Computed values

Y2Ni2Si (Immm); r2SCAN; formation energy -0.67 eV per atom
Mn5Pt4Au (P4/mmm); PET-OMat-S (machine-learned potential) (remark: not the ground state; without LO-TO splitting); highest zone-center phonon frequency 241 cm⁻¹
AcLaBa<sub>2</sub>O<sub>4</sub>I<sub>2</sub> (Amm2, no. 38); r2SCAN; lattice constant a 6.108 Å; lattice constant b 6.108 Å; lattice constant c 14.34 Å; density 5.951 g/cm³; mean distance to the nearest neighbour 2.689 Å
C<sub>5</sub>H<sub>6</sub>N<sub>2</sub>O<sub>5</sub> (P-1, no. 2); rVV10; volume 9.1 Å³ per atom [expt.: volume 9.51 Å³/atom (298 K, diffraction)]
BaSr<sub>2</sub>AsPO<sub>8</sub> (R3m, no. 160); MACE-MPA-0 (machine-learned potential); volume 14.4 Å³ per atom
PbTi<sub>4</sub>SiN<sub>2</sub> (P-6m2, no. 187), in the unit cell of Ti<sub>4</sub>SnSiN<sub>2</sub>; r2SCAN+SOC; calculated band gap 0.00 eV
Ta<sub>2</sub>Si<sub>6</sub>C<sub>7</sub>Ge (R3m, no. 160); PET-OMAD-S (machine-learned potential); elastic constant C44 56.65 GPa; Poisson's ratio (Hill average) 0.303; longitudinal speed of sound in a polycrystal 7.026 km/s; transverse speed of sound in a polycrystal 3.734 km/s; elastic Debye temperature 538.9 K
MgCo2B2 (I4/mmm); HSE06; density of states within about 0.2 eV of the Fermi level 0.120 states/eV per atom; shear modulus (Hill average) 116.5 GPa; Young's modulus (Hill average) 288.6 GPa; elastic constant C11 323.4 GPa; elastic constant C12 127.9 GPa; elastic constant C13 119.4 GPa
MnNi3Co3Pt (P4mm); PBEsol; volume 11.3 Å³ per atom
InAu<sub>2</sub>LaO<sub>4</sub> (C2/m, no. 12); SevenNet-l3i5 (machine-learned potential) (remark: without LO-TO splitting); highest zone-center phonon frequency 600 cm⁻¹
Ga<sub>2</sub>Hf<sub>3</sub> (P4/mbm, no. 127), under biaxial strain of +3% in the (001) plane, other dimensions fixed; r2SCAN+SOC; density of states within about 0.2 eV of the Fermi level 1.020 states/eV per atom; energy relative to the unstrained cell 29.08 meV/atom; mean in-plane stress, positive in tension 7.477 GPa
Zr4S2Se5Te (P3m1); sX-LDA; density of states within about 0.4 eV of the Fermi level 0.174 states/eV per atom
C<sub>17</sub>H<sub>22</sub>B<sub>10</sub> (P-1, no. 2), at p = 0.5 GPa; rVV10 (remark: without LO-TO splitting); highest zone-center phonon frequency 3148 cm⁻¹
Ti2SiWC4 (P3m1); LDA; density of states within about 0.2 eV of the Fermi level 0.274 states/eV per atom
GaIn<sub>2</sub>As<sub>3</sub> (C2/m, no. 12), biaxial ε<sub>∥</sub> = +2%, (001) plane; TASK; density of states within about 0.4 eV of the Fermi level 0.273 states/eV per atom
Fe3Si4 (C2/m), no spin; BEEF-vdW; volume 12.7 Å³ per atom
YLaSbP (R3m, no. 160); HSE06; elastic constant C33 115.7 GPa; elastic constant C44 58.02 GPa; Poisson's ratio (Hill average) 0.244; longitudinal speed of sound in a polycrystal 4.789 km/s; transverse speed of sound in a polycrystal 2.788 km/s; elastic Debye temperature 301.6 K
AlGa<sub>2</sub>As<sub>3</sub> (Cmc2<sub>1</sub>, no. 36), ordering with Cmc21 symmetry, 44% of pairs unlike; HSE06; volume 22.9 Å³ per atom
GaCaAsO (P6<sub>3</sub>mc, no. 186), applied [0001]–[1-100] shear of +2.25%; HSE06; calculated smallest direct gap 2.485 eV; hole mass (harmonic mean over directions) 0.229 m_e; energy relative to the unstrained cell 0.914 meV/atom; shear stress 0.681 GPa
La<sub>3</sub>MgN (Pmmm, no. 47), biaxial ε<sub>∥</sub> = -1%, (010) plane; HSE12s; calculated band gap 0.00 eV
C<sub>6</sub>H<sub>6</sub>GaIO<sub>2</sub> (P-1, no. 2); rVV10 (remark: doubtful); hole mass (harmonic mean over directions) 3.146 m_e
ZnRhSr<sub>2</sub> (R3m, no. 160); PBEsol; volume 31.3 Å³ per atom
AlGa<sub>2</sub>PSe<sub>3</sub> (Cm, no. 8); evGW@r2SCAN; calculated band gap 2.19 eV
Ti<sub>3</sub>GeO (Pm-3m, no. 221); r2SCAN; density of states within about 0.2 eV of the Fermi level 0.706 states/eV per atom; spin polarisation near the Fermi level -18.93 %; shear modulus (Hill average) 72.94 GPa; Young's modulus (Hill average) 189.3 GPa; elastic constant C11 286.6 GPa; elastic constant C12 90.26 GPa